First-principles data

Cu$_{3}$Pd$_{2}$Sr [No. 191]
functional: DFT (PBEsol)
phonon-limited resistivity along the most conductive direction at 300 K: 7.14 uOhm cm
ρ$_{max}$/ρ$_{min}$ over crystal directions: 1.03
ρ$_{ph}$(77 K) from Ziman's resistivity formula: 1.29 uOhm cm
phonon-limited (1/ρ)(dρ/dT) at T = 300 K: 0.35 % per K
Drude scattering time τ at 300 K: 26.9 fs
unscreened plasma energy ħω_p calculated with the PBEsol functional: 5.01 eV

Ba$_{6}$Na$_{23}$B$_{30}$ [No. 99]
functional: r2SCAN meta-GGA
volume: 22 Å³/atom

In$_{2}$Te$_{3}$O$_{9}$ [No. 62]
functional: r2SCAN meta-GGA
mass density: 6.13 g cm⁻³
decomposition energy ΔE$_{d}$ (compound minus competing phases): -29 meV atom⁻¹
cohesive energy: 4.04 eV per atom

PdLi$_{2}$Cl$_{4}$ [No. 12]
functional: HSE06 hybrid DFT
computed direct gap E$_{g}$^dir: 2.84 eV

TiP$_{2}$S$_{6}$ [No. 146]
functional: r²SCAN+rVV10
mass density: 2.53 g cm⁻³
decomposition energy ΔE$_{d}$ (compound minus competing phases): -30 meV atom⁻¹
cohesive energy: 4.07 eV per atom

Re$_{3}$AgNa$_{2}$O$_{12}$ [No. 15], window: 700 1400
functional: r²SCAN+rVV10
phonon frequency ω of the strongest Raman-active mode with 700 < ω < 1400 cm⁻¹: 973 cm^-1
dS/dΩ of the strongest Raman line within 700–1400 cm⁻¹: 856.5 10⁻⁹ per cm and steradian
Raman efficiency summed over all non-longitudinal modes between 700 and 1400 cm⁻¹: 1184.7 10⁻⁹ per cm and steradian
integrated intensity of the strongest Raman peak between 700 and 1400 cm⁻¹ relative to the whole spectrum: 36 %
highest Γ-point phonon frequency without LO–TO splitting: 983 cm^-1

Zn$_{2}$Y [No. 227]
functional: DFT (PBEsol)
mass density: 6.65 g cm⁻³
density of states at the Fermi energy: 0.61 per eV per atom

ScLuSe$_{3}$ [No. 148], gap: own, wavelength: 589, thickness: 500
functional: r²SCAN with independent particles and optB88-vdW's gap
independent-particle electronic dielectric constant: 8.54

Na1 O1 P1 S2 [P2₁, #4], gap: G0W0
functional: the Bethe-Salpeter equation (on r²SCAN's bands)
E$_{b}$^BSE (lowest singlet exciton): 1.554 eV
singlet–triplet exchange splitting of the lowest exciton: 484.8 meV

AuAg$_{2}$I$_{3}$ [No. 156]
functional: r2SCAN meta-GGA
volume: 35 Å³/atom

PdAsSe [No. 198]
functional: PBEsol with the coupling to phonons
Sommerfeld coefficient: 5.69 mJ/(mol K²)

antiperovskite ZnMn$_{3}$N
functional: r2SCAN meta-GGA
volume: 12 Å³/atom
experimental value: volume = 11.88 Å³/atom (diffraction)

PbTlBa [No. 156]
functional: DFT (PBEsol)
mass density: 8.54 g cm⁻³
density of states at the Fermi energy: 0.45 per eV per atom

zinc-blende GaAs
functional: r²SCAN+rVV10
mass density: 5.34 g cm⁻³
cohesive energy: 3.49 eV per atom
experimental value: density = 5.32 g/cm³ (cubic, 298 K), cohesive energy = 3.35 eV per atom (Born-Haber cycle)

pyrochlore AlF$_{3}$
functional: r²SCAN+rVV10
computed band gap: 9.0 eV
experimental value: AlF3 (R-3c): band gap = 11.0 eV (approximate value)

Na$_{2}$Fr [No. 74]
functional: r2SCAN meta-GGA
volume: 62 Å³/atom

YOs2 [Fd-3m]
functional: anisotropic Eliashberg theory in PBEsol
critical temperature within the anisotropic Migdal–Eliashberg formalism: 10.2 K
experimental value: YOs2 (C14, P63/mmc): superconducting temperature = 4.7 K

Cd2ZnTeO6 [I41/acd]
functional: r²SCAN+rVV10
formation energy from the elements: -1.4 eV per atom

Mg$_{2}$PCl [No. 166]
functional: r2SCAN meta-GGA
net magnetic moment μ: 0.0 μB per atom

TlSnF3 [Cc]
functional: r²SCAN+rVV10
volume: 19 Å³/atom

Zn$_{2}$Cu$_{2}$NiCa [No. 38]
functional: r2SCAN meta-GGA
net magnetic moment μ: 0.0 μB per atom

NiYAs [No. 187]
functional: r2SCAN meta-GGA
computed band gap: 0.0 eV

ordered Cs$_{1.5}$Li$_{1.5}$Sb [No. 166]
functional: r2SCAN meta-GGA
formation energy from the elements: -0.6 eV per atom

Ir$_{7}$Ni$_{2}$C [No. 164]
functional: r2SCAN meta-GGA
net magnetic moment μ: 0.0 μB per atom

La2CuTe4 [P21/m]
functional: r²SCAN+rVV10
volume: 30 Å³/atom

Pd$_{4}$Ba$_{2}$Sb$_{2}$Te [No. 164]
functional: r2SCAN meta-GGA
average 700–1350 nm optical absorption per particle volume for a small spherical nanoparticle in water: 9.4 μm² per μm³
average 400–700 nm optical absorption per particle volume for a small spherical nanoparticle in water: 24.2 μm² per μm³

beta-K$_{2}$CO$_{3}$
functional: r²SCAN, of the electrons alone, at long wavelengths
refractive index: 1.514
birefringence Δn: 0.123
experimental value: K2CO3 (phase not stated): refractive index = 1.531 (anisotropic crystal)

HgNa$_{4}$As$_{2}$ [No. 166]
functional: r²SCAN+rVV10
remark: without LO-TO splitting
highest optical phonon frequency at Γ: 235 cm^-1

In$_{3}$TlBr$_{4}$ [No. 25]
functional: HSE06 hybrid DFT
computed band gap: 1.6 eV

Na2PtTe2 [Immm]
functional: r²SCAN+rVV10
lowest Γ-point optical vibrational wavenumber: 39 cm^-1
maximum zone-center phonon frequency with LO-TO splitting: 207 cm^-1

Na$_{2}$O$_{2}$ [No. 189]
functional: r2SCAN meta-GGA
high-frequency dielectric constant: 2.36
lowest Γ-point optical vibrational wavenumber: 163 cm^-1
maximum zone-center phonon frequency with LO-TO splitting: 861 cm^-1
mean infrared-active phonon frequency: 250 cm^-1

Zn$_{4}$NaN$_{3}$ [No. 166]
functional: r²SCANh
computed direct gap E$_{g}$^dir: 0.52 eV
mass density: 5.64 g cm⁻³